monoclinic Ag5YBa2S6(001) surface (C2/m) / DFT (r2SCAN) (remark: may be polar) / E_surf: 0.62 J m-2
alpha-Bi2O3 / G0W0 from r2SCAN / calculated QP gap at the G0W0 level: 3.51 eV; vs observed: band gap 2.85 eV (α, monoclinic)
orthorhombic HfCs2O3 (Cmcm) / DD-RSH-CAM with spin-orbit coupling / calculated VBM–CBM gap: 7.14 eV
As2Te2S (R-3m) / HSE06+D3 / calculated VBM–CBM gap: 0.84 eV
rhombohedral AuK3Se2 (R-3c) / r2SCAN+rVV10 / volume: 34.0 Å³/atom; vs observed: volume 34.49 Å³/atom (diffraction)
monoclinic Ti8Pb8O23 (Pm), neutral O vacancy defect / r2SCAN+U / total magnetic moment difference (cell with one vacancy minus perfect cell): 0.00 μ_B
orthorhombic Au2CuBa3 (Pnma) / r2SCAN+rVV10 / magnetization M: 0.00 μ_B/atom
tetragonal Ag2BaRbTe4(101) surface (I4mm) / DFT (r2SCAN) (remark: perhaps lowered by a distortion) / E_surf: 0.35 J m-2
AgHg2GaSe4 (I-4), (105) surface / r2SCAN+rVV10 / E_surf: 0.42 J m-2
orthorhombic AgMg2Sc (Cmcm) / DFT (r2SCAN) / mass density: 3.95 g/cc / decomposition energy (negative if stable): 9 meV atom⁻¹ / E_coh: 2.72 eV per atom / density of states at the Fermi level: 0.67 per eV per atom
triclinic CuHo2Si4O12 (P-1) / DFT (r2SCAN) (remark: 4f moments left out; the magnetic order is undecided) / largest site-resolved magnetic moment: 0.72 μ_B / magnetic polarization J: 0.05 T / energy advantage of parallel spin alignment over the best alternative arrangement: 0.0 meV per magnetic atom
defect chalcopyrite In2CdSe4 / hybrid DFT (HSE06) / calculated smallest valence-to-conduction band separation at the same k-point: 1.85 eV / calculated band gap with SOC: 1.71 eV; vs observed: smallest direct gap 1.49 eV (β, absorption edge), band gap 1.3 eV (β, indirect, absorption edge)